Computed values

Crystal; Symmetry; Case; Theory; Remark; Result; lab value
2H-TaS2; P63/mmc; +3% uniaxial strain along [11-20]; r2SCAN+D3(BJ); -; "lattice constant c 12.07 Å; density 6.933 g/cm³; mean distance to the nearest neighbour 2.454 Å; shortest distance from S to its first shell of neighbours 2.454 Å; longest distance from S to its first shell of neighbours 2.485 Å; mean transverse strain -0.672 %"; "unstrained TaS2 (P63/mmc): a = 3.315, c = 12.06 Å (powder XRD); unstrained TaS2 (hexagonal, P63/mmc): density 6.86 g/cm³"
orthorhombic NbPt; Amm2, no. 38; +1% [001] uniaxial strain; DFT (r2SCAN); -; "lattice constant a 4.657 Å; lattice constant b 8.304 Å; lattice constant c 5.168 Å; density 14.36 g/cm³; mean distance to the nearest neighbour 2.718 Å; shortest distance from Nb to its first shell of neighbours 2.686 Å"; -
triclinic Li2ScTlS2Se2; P1, no. 1; -0.75% [010] uniaxial strain; DFT (PBEsol); -; volume 24.4 Å³/atom; -
Ag2Al; I4/mmm; -; DFT (PBEsol); -; "density of states within about 0.2 eV of the Fermi level 0.231 states/eV per atom; mean Fermi velocity 11.55 10⁵ m/s"; -
tetragonal SrCu2Te2; I4/mmm, no. 139; -; DFT (PBEsol); doubtful: the cell is unstable against strain in DFT; "elastic constant C11 106.2 GPa; elastic constant C12 17.59 GPa; elastic constant C13 37.63 GPa; elastic constant C33 99.20 GPa; elastic constant C44 -12.57 GPa"; -
WPtAu; I4mm; -; DFT (PBEsol); -; energy of formation -0.04 eV/atom; -
tetragonal Au2AgPd2Sn; P-4m2, no. 115; lattice parameters set to Au2AgIn2Sn values; DFT (PBEsol); -; "density of states within about 0.2 eV of the Fermi level 0.511 states/eV per atom; Drude plasma energy (mean over directions) 4.005 eV; Drude plasma energy (in the basal plane) 4.087 eV; Drude plasma energy (along c) 3.837 eV; resistivity times mean free path, ρλ (mean over directions) 16.68 10⁻¹⁶ Ω m²; resistivity times mean free path, ρλ (in the basal plane) 16.59 10⁻¹⁶ Ω m²"; -
tetragonal MnCoZn4; P4/mmm, no. 123; -; hybrid DFT (HSE06); -; "density of states within about 0.2 eV of the Fermi level 0.259 states/eV per atom; spin polarisation near the Fermi level -22.48 %"; -
tetragonal ordered Hg0.5Cd0.5Se0.75Te0.25; P-4m2, no. 115; -; Stillinger-Weber (force field); -; lowest optical phonon at the zone centre (negative if imaginary) 44.71 cm⁻¹; -
monoclinic aluminium niobate; C2/m, no. 12; -; DFT (PBEsol); -; volume 11.8 Å³/atom; -
tetragonal ordered MgTe0.5Se0.5; P4/nmm, no. 129; 2:2 superlattice; WC; doubtful: it includes the strain energy of another functional's geometry; energy of formation -1.02 eV/atom; -
tetragonal WPtCu; P4/nmm, no. 129; -; WC; -; energy of formation -0.16 eV/atom; -
tetragonal CaZrIr2; P4/mmm, no. 123; -; optB86b-vdW; doubtful; "density of states within about 0.2 eV of the Fermi level 0.390 states/eV per atom; mean Fermi velocity 5.154 10⁵ m/s"; -
tetragonal CaCu2GeSi; I4mm, no. 107; -; r2SCAN+D3(BJ)-ATM; -; density of states within about 0.2 eV of the Fermi level 0.290 states/eV per atom; -
tetragonal ordered TiTa0.5Nb0.5N2; I4/mmm, no. 139; -; MACE-MPA-0 (machine-learned potential); -; lowest optical phonon at the zone centre (negative if imaginary) 33.15 cm⁻¹; -
cubic Cu7Ga; Fm-3m, no. 225; -; r2SCAN+SOC; doubtful: the k-mesh, or the interpolation on it, may be too coarse; density of states within about 0.2 eV of the Fermi level 0.240 states/eV per atom; -
TiSe2I2; C2/m; -; rVV10; -; mean electron mass 1.02 m_e; -
Mg2AsP7; P1; -; BEEF-vdW; -; energy of formation -0.32 eV/atom; -
hexagonal YHBrI; P63mc, no. 186; uniaxial ε_[0001] = +2%, ε⊥ = 0; PET-OMAD-S+D3(BJ) (machine-learned potential); without LO-TO splitting; top optical phonon 1055 cm-1; -
trigonal K3Ta2BiO9; P-3m1, no. 164; -; SCAN; doubtful: it includes the strain energy of another functional's geometry; energy of formation -2.36 eV/atom; -
orthorhombic SiCN2; Pmn21, no. 31; +2% equibiaxial strain in (001); DFT (r2SCAN); -; static permittivity 8.1; -
Sc3As2S; Immm; -1% biaxial strain in the (100) plane; rSCAN; doubtful: the average over energy may be far from the value at the Fermi level itself, and can even change the other way; density of states within about 0.2 eV of the Fermi level 0.289 states/eV per atom; -
orthorhombic NbMo2Ir; Ama2, no. 40; -; PET-OMAD-S (machine-learned potential); -; "shear modulus (Hill average) 96.95 GPa; Young's modulus (Hill average) 258.1 GPa; Poisson's ratio (Hill average) 0.331; longitudinal speed of sound in a polycrystal 5.501 km/s; transverse speed of sound in a polycrystal 2.763 km/s; elastic Debye temperature 369.3 K"; -
orthorhombic BaPdGe3; Fmm2, no. 42; -; DFT (PBEsol); -; density of states within about 0.4 eV of the Fermi level 0.341 states/eV per atom; -